Simulation summary

formula  symmetry  system  method  remark  result  experiment
SrHfMn2Ga10  Pmmm  -1.2% biaxial strain in the (001) plane  LDA  -  volume 16.2 Å³ per atom  -
B4 MgSe  -  -  MACE-MPA-0+D3(BJ) (machine-learned potential)  -  bulk modulus 51 GPa  MgSe (Fm-3m): bulk modulus 62.8 GPa (powder, energy-dispersive X-ray diffraction under pressure)
MgSnN2  P-4m2, tetragonal  -  revPBE  -  electron effective mass 0.12 electron masses  -
AuAlTe2  P3m1, trigonal  -3.6% biaxial strain in the (0001) plane  MACE-MPA-0 (machine-learned potential)  -  energy relative to the unstrained cell 14.99 meV/atom; mean in-plane stress, positive in tension -2.166 GPa  -
HfZrS3Se  P3m1, trigonal  -  r²SCAN+rVV10  -  electron effective mass 0.58 electron masses  -
tetragonal BaTiO3  P4mm  on the lattice of PbTiO3  PBEsol  without LO-TO splitting  highest zone-center phonon 564 cm⁻¹  unstrained BaTiO3 (tetragonal perovskite, P4mm): highest zone-centre phonon 520 cm⁻¹ (powder, 300 K, Raman spectroscopy)
W2Mo  Fmmm  +3% uniaxial strain along [100]  PET-OMat-S (machine-learned potential)  -  volume 16.3 Å³ per atom  -
Ge2InGaTe5  P3m1, trigonal  -1% biaxial strain in the (0001) plane  rev-vdW-DF2  -  volume 28.0 Å³ per atom  -
MgCNi3  Pm-3m  at 3 GPa  PBE  -  density of states within about 0.2 eV of the Fermi level 0.869 states/eV per atom; Drude plasma energy (mean over directions) 3.321 eV; resistivity times mean free path, ρλ (mean over directions) 11.32 10⁻¹⁶ Ω m²  MgCNi3 (Pm-3m) at ambient pressure: plasma energy 2.11 eV (polycrystal, 300 K, Drude-Lorentz fit to infrared conductivity)
TlCuO  Cmcm, orthorhombic  -  LDA  -  volume 16.4 Å³ per atom  -
La3Ti2RuO9  P4/mmm, tetragonal  -  PBEsol  -  density of states within about 0.4 eV of the Fermi level 0.350 states/eV per atom  -
GeSi4C5  P3m1, trigonal  -  GFN1-xTB (tight binding)  -  hole mass (harmonic mean over directions) 0.923 m_e; shear modulus (Hill average) 129.7 GPa; Young's modulus (Hill average) 318.9 GPa; elastic constant C11 387.7 GPa; elastic constant C12 116.5 GPa  -
Pb2CO2  I-4m2, tetragonal  -  PBE+D3(BJ)  -  density 9.203 g/cm³; mean distance to the nearest neighbour 2.169 Å; lattice constant a 3.690 Å; mean distance from the Pb site to its 4 nearest neighbours 2.209 Å  -
GeSi3  P2/m  -  r²SCAN0  -  calculated band gap 1.91 eV  -
B2 VRu  Pm-3m  -  CHGNet 0.3.0 (machine-learned potential)  -  volume 13.7 Å³ per atom  volume 13.37 Å³/atom (diffraction)
C15 ScIr2  Fd-3m, cubic  +1.6% biaxial strain in the (110) plane  PW91  -  density of states within about 0.2 eV of the Fermi level 0.683 states/eV per atom  -
BaSrMnWO6  F-43m, cubic  at 12 GPa  PBEsol+U  -  magnetic moment 0.47 μB per atom  -
TiGeSi  Fdd2, orthorhombic  -  PBEsol  -  volume 14.6 Å³ per atom  -
ZrVMo2  P2/m, monoclinic  -  SevenNet-l3i5 (machine-learned potential)  -  lowest optical phonon at the zone centre (negative if imaginary) 105.6 cm⁻¹  -
SnCdS2  P4/mmm, tetragonal  -  PBEsol  -  volume 21.6 Å³ per atom  -
Mg2HgSe2S  Cmc21, orthorhombic  -  PBEsol  -  calculated smallest direct gap 1.533 eV  -
SrMn2BiO6  I4mm, tetragonal  -3.6% uniaxial strain along [100], other dimensions held  r2SCAN  -  magnetic moment 0.70 μB per atom  -
chalcopyrite ZnSnP2  I-42d  -  revPBE+D3(BJ)  -  elastic Debye temperature 349.6 K  Debye temperature 352 K (chalcopyrite)
AuCoAs  P-62m, hexagonal  -  PBE  -  density of states within about 0.2 eV of the Fermi level 0.997 states/eV per atom; spin polarisation near the Fermi level -60.28 %; largest spin moment on one atom 1.046 μB  -
Ag3Sb  P-6m2, hexagonal  -  PBEsol  -  volume 19.2 Å³ per atom  Ag3Sb (Pmm2): volume 18.93 Å³/atom (diffraction)
Ni5Zn2Al3  P4/mmm, tetragonal  +1% biaxial strain in the (100) plane  WC  -  density of states within about 0.2 eV of the Fermi level 0.502 states/eV per atom  -
ZrSi2O6  C222, orthorhombic  at 8 GPa  PBEsol  -  calculated smallest direct gap 5.179 eV  -
Ba2ZrTiO6  Amm2, orthorhombic  +1% uniaxial strain along [100]  GLLB-SC  -  calculated smallest direct gap 5.329 eV  -
Al4TeSe2S  P3m1, trigonal  -  r²SCAN+D3(BJ)  doubtful: it includes the strain energy of another functional's geometry  formation energy -0.73 eV per atom  -
InGa2AlO6  R3, rhombohedral  +3% biaxial strain in the (0001) plane  PBE  -  calculated smallest direct gap 2.061 eV  -
CdSnSb2  P3m1  +3% uniaxial strain along [0001], other dimensions held  PW91  -  density of states within about 0.2 eV of the Fermi level 0.292 states/eV per atom  -
ZrGeO4  P21, monoclinic  -  PBE  -  static dielectric constant 22.1  -